Calculated properties

crystal  space group  system  method  result  experiment
CaBi₂O(BO₃)₂  Pnma, No. 62  -  r2SCAN+rVV10  volumetric mass density 6.55 g/cm³; energy relative to competing phases -8 meV atom⁻¹; cohesive energy Ec 5.63 eV atom⁻¹  -
Rh₂TiTe₆  P3̄1m, No. 162  -  r2SCAN+D4  V/N 26.1 Å³ per atom  -
Th₂CuAl  Amm2, No. 38  -  r²SCAN  formation energy -0.20 eV atom⁻¹  -
NaCa₃MgOs₂Si₂  P4/nmm, No. 129  -  r2SCAN+rVV10  volumetric mass density 4.47 g/cm³; energy relative to competing phases 39 meV atom⁻¹; cohesive energy Ec 4.38 eV atom⁻¹; DOS at the Fermi level 0.56 per eV per atom  -
Ba₃Bi₂Al₂O₃  R32, No. 155  -  r²SCAN  modulus of rigidity (G) 25 GPa; Young's modulus (Y) 62 GPa  -
ζ-Nb₂O₅  -  (100) slab  r²SCAN  surface energy σ 0.94 J/m2  -
YOCl  Pmmn  -  r²SCAN  V/N 22.6 Å³ per atom  YOCl (P4/nmm): volume = 16.75 Å³/atom (diffraction)
FeCoAl₂  I4/mmm, No. 139  neutral Fe vacancy  r2SCAN with the RPA's correction  Fe vacancy formation energy with RPA correction 0.11 eV  -
Rb₄CaCl₆  R3̄c, No. 167  -  r2SCAN+rVV10  formation energy -2.46 eV atom⁻¹  -
Zn2Al3Sb3Te2  Imm2  -  r2SCAN+rVV10  modulus of rigidity (G) 29 GPa; Young's modulus (Y) 74 GPa  -
Mg₃BeAl₄Si₄C₉  Cmcm, No. 63  -  r²SCAN  calculated electronic band gap 2.51 eV  -
Sr₃LuScO₆  Cmcm, No. 63  -  HSE06  calculated electronic band gap 4.33 eV  -
L12 ScAl3  Pm-3m  (110) surface  r²SCAN  surface energy σ 1.56 J/m2  -
LaSi  I4₁/amd, No. 141  -  r2SCAN+rVV10  formation energy -0.78 eV atom⁻¹  LaSi (Pnma): formation enthalpy = -130 kJ/mol (298 K)
Ba₂La₃Zn₄  I4/mmm, No. 139  -  r2SCAN+rVV10  V/N 30.7 Å³ per atom  -
PaB₂C  Pmma, No. 51  -  r²SCAN  formation energy -0.60 eV atom⁻¹  -
GeO₂  Pbca, No. 61  -  r2SCAN+rVV10  modulus of rigidity (G) 132 GPa; Young's modulus (Y) 333 GPa  GeO2 (amorphous, glass): Young's modulus = 43.3 GPa; GeO2 (tetragonal, P42/mnm): shear modulus = 150 GPa
ZnGeO₃  C2/c, No. 15  -  HSE06  V/N 12.2 Å³ per atom  -
TaMnSi  Pnma, No. 62  (101) slab  r²SCAN  surface energy σ 2.85 J/m2  -
ZnInF3  Pm-3m  -  derived from HSE06, and from the study of self-trapping (r2SCAN+rVV10, with the carrier's self-interaction removed), with any spin-orbit correction  calculated Eg (incl. any SOC shift) − STH level depth 0.95 eV  -
TiTe₂  R3̄m, No. 166  -  r2SCAN+rVV10  V/N 28.3 Å³ per atom  TiTe2 (P-3m1): volume = 26.76 Å³/atom (diffraction)
CaAu2O2  I41/amd  -  HSE06  calculated smallest valence-to-conduction band separation at the same k-point 1.80 eV; calculated band gap in the presence of spin-orbit coupling 1.29 eV  -
Ti₂Os  I4/mmm, No. 139  (110) slab  r²SCAN  surface energy σ 2.25 J/m2  -
VFeBi  F-43m  (110) surface  r²SCAN  vacuum work function 4.34 eV  -